Calculated properties

1. Ir4GeSi3 in Pm: LAK electronic density of states near the Fermi level (within about 0.2 eV) 0.442 states/eV per atom
2. B27 FeB, ε_biax = -2% in the (001) plane: DFT-PBE calculated energy band gap 0.0 eV [measured: unstrained FeB (Pnma): band gap = 0 eV (a metal, no gap)]
3. Pb3Hg2S5 in C2/m: MACE-MPA-0 (machine-learned potential) (remark: without LO-TO splitting) ω_max(Γ) 227 cm^-1
4. LuAgOS in I-4m2: DFT-PBE average volume per atom 18 Å³/atom
5. InGa2Sb2As in I-4m2: PET-OMAD-S (machine-learned potential) (remark: without LO-TO splitting) ω_max(Γ) 226 cm^-1
6. MgGeN2 in P3m1, -1% biaxial strain in the (0001) plane: PBE+D3(BJ) average volume per atom 12 Å³/atom
7. NiAgCu in I4mm, at 3 gigapascals: PET-OMAD-S (machine-learned potential) average volume per atom 12 Å³/atom
8. SiC in P6_3/mmc: DFT-PBE average volume per atom 8 Å³/atom [measured: SiC (R3m): volume = 10.33 Å³/atom (diffraction)]
9. Mo4S5Se3 in Cm, -2.4% biaxial strain in the (100) plane: GFN1-xTB (tight binding) (remark: doubtful: it relaxed to a cell whose proportions differ from the given one's by over 8%) average volume per atom 18 Å³/atom
10. In3Al2P5 in R3m, +1.2% biaxial strain in the (0001) plane: MACE-MPA-0 (machine-learned potential) average volume per atom 25 Å³/atom
11. ZrTaVSi6 in P2: r2SCAN+rVV10 (remark: doubtful: it includes the strain energy of another functional's geometry) heat of formation -0.5 eV atom⁻¹
12. HfSe2, atomically thin sheet, uniaxially strained in-plane by +2.4%, normal to a shortest lattice vector: DFT-r2SCAN (remark: without LO-TO splitting) ω_max(Γ) 225 cm^-1
13. In2GaAl2N5 in R3m: PBE+SOC calculated energy band gap 0.9 eV
14. NiAs-type CrSb in P63/mmc, +2% uniaxial strain along [11-20]: DFT (LDA) calculated energy band gap 0.0 eV [measured: unstrained CrSb (P63/mmc): band gap = 0 eV (a metal, no gap)]
15. CoCuTe4 in P2_1/c, ε_biax = +3% in the (001) plane: PW91 electronic density of states near the Fermi level (within about 0.4 eV) 0.476 states/eV per atom, strain energy per atom 15.57 meV/atom, half-trace of the in-plane stress tensor (compression negative) 3.384 GPa
16. PbTi2HfO6 in P4/mmm: SevenNet-0 (machine-learned potential) lowest zone-center optical phonon frequency (negative if imaginary) -205.8 cm^-1
17. PbZnO2 in P4/nmm: PBE+D3(BJ) (remark: without LO-TO splitting) ω_max(Γ) 518 cm^-1
18. ErNbO4 in I-4m2, ε_biax = +2% in the (001) plane: DFT-r2SCAN (remark: doubtful: the average over energy may be far from the value at the Fermi level itself, and can even change the other way) electronic density of states near the Fermi level (within about 0.2 eV) 0.918 states/eV per atom
19. rutile MoO2: DFT-r2SCAN spin polarization near E_F 99.99 %, max. atomic spin moment m_s 1.895 μB
20. CuAu-ordered Ga2SbAs, ε_biax = -1.6% in the (100) plane: optB88-vdW strain energy per atom 4.845 meV/atom, half-trace of the in-plane stress tensor (compression negative) -1.831 GPa
21. rhombohedral perovskite LaAlO3, +3% biaxial (0001) strain at constant perpendicular cell length: DFT (LDA) (remark: without LO-TO splitting) ω_max(Γ) 703 cm^-1
22. Sc3InAl2N6 in C2, uniaxially strained by -2% along [001]: DFT-r2SCAN average electron effective mass 0.49 m_e
23. YI3, sheet, on the lattice of BiI3: DFT-PBE ionisation energy 6.7 eV
24. In2Ga2P3As in R3m: GW (G0W0@PBE) calculated direct gap E_g,dir 0.864 eV